First-principles data

- Sc5SiS5 (C2/m): r2SCAN cell volume per atom 19.8 Å3/atom
- Cs6Na2Pb7Sb (P1), near configuration: PBEsol (remark: doubtful) pair interaction energy (negative = attractive) -0.031 eV
- PbSnSe2 (Cmmm), (100) surface plane, 10.6 Å thin film: BEEF-vdW (remark: doubtful: it includes the strain energy of another functional's geometry) surface energy γ 0.35 J/m²
- B20 CoSi (P213), Ni substituting for Si, 1 in 16: PBEsol (remark: doubtful) ΔE_sub 1.98 eV
- Na4TiO4 (P-1), neutral O interstitial, 36-atom cell: r²SCAN+rVV10 calculated largest energy gap near the Fermi level 3.673 eV, calculated gap between the highest occupied and lowest unoccupied levels 3.673 eV
- Ru7Co3 (P-6m2), Ga substituting for Co (site 2 of 2), 11.1% Ga: vdW-DF2 electronic density of states near the Fermi level (within about 0.4 eV) 1.081 states/eV per atom, DOS spin polarization near E_F -6.62 %, total magnetic moment per cell 8.233 μ_B, maximum spin magnetic moment on a single atom 1.091 μ_B
- Mg3HfNi4 (P4/mmm): HSE12s electronic density of states near the Fermi level (within about 0.4 eV) 0.454 states/eV per atom
- SrAgCu (I-4m2): r2SCAN electronic density of states near the Fermi level (within about 0.2 eV) 0.402 states/eV per atom
- K4InBr5 (I4/m), (001) surface, 6.5 Å film: PBEsol EA 1.32 eV
- ZrNb2MoS8 (P3m1), V_S^0 (site 6 of 8), relative to the pure elements, supercell of 36 atoms: mBEEF (remark: doubtful: it includes the strain energy of another functional's geometry) formation energy E_f 2.86 eV
- AgInBi (Immm), (001) surface plane, 5.9 Å thin film: r²SCAN+SOC (remark: doubtful: it includes the strain energy of another functional's geometry) surface energy γ 0.55 J/m²
- Au2Cu (P-62m), V_Cu^0 (site 2 of 2), Au-rich case, periodic cell with 27 atoms: PBEsol formation energy E_f 0.53 eV
- Ba2RuRhGe2 (P-4m2), Pt_Rh, 1-in-4 replacement: PET-OMat-S (machine-learned potential) ΔE_sub -0.14 eV
- KRhSe2 (R3m), (11-20) surface, 9.6 Å film: r2SCAN EA 3.38 eV
- CdZn4S5 (Imm2), (100) surface plane, 3.8 Å thin film: HSEsol EA 3.12 eV
- InAl3Sb2As2 (P1): r²SCAN+SOC (remark: doubtful: it includes the strain energy of another functional's geometry) excess enthalpy over a mechanical mixture of Cm InAl3Sb4 and Cm InAl3As4 34.50 meV atom⁻¹
- Sn2PtSe6 (C2/m), atomically thin sheet, 2L: LDA EA 4.97 eV
- HfZrN2O (I4mm), V_Zr^0, relative to the pure elements, supercell of 25 atoms: HSE06 (remark: doubtful: it includes the strain energy of another functional's geometry) formation energy E_f 15.09 eV
- InGa3Al2Sb6 (C2), Ga_Al^0 (site 2 of 2), relative to the pure elements, supercell of 36 atoms: HSE06 (remark: doubtful: it includes the strain energy of another functional's geometry) formation energy E_f 0.07 eV
- MgZr3Ni8 (Cm), V_Zr^0 (next to 3 Mg, 12 Ni and 1 Zr), simulation box of 36 atoms: PBEsol (remark: doubtful: it relaxed to a cell whose proportions differ from the given one's by over 8%) electronic density of states near the Fermi level (within about 0.4 eV) 0.815 states/eV per atom
- Cu2RhTi2Al (I4/mmm): PBEsol (remark: doubtful: the cell and its end members may not have kept one structure) excess enthalpy over a mechanical mixture of P4/mmm Cu2RhAl3 and P4/mmm Cu2RhTi3 -78.42 meV atom⁻¹
- HfRe2S3Se2Te (Cm): r²SCAN+rVV10 formation enthalpy -0.75 eV per atom
- Hf2SSe3 (Pmn21), atomically thin sheet, 3L: HISS calculated energy band gap 1.53 eV [lab value: bulk Hf2SSe3 (alloy, P-3m1): band gap = 1.35 eV (300 K, optical absorption edge)]
- NbPd (C2/m), (100) surface plane, 18.1 Å thin film: PBEsol work function Φ 4.45 eV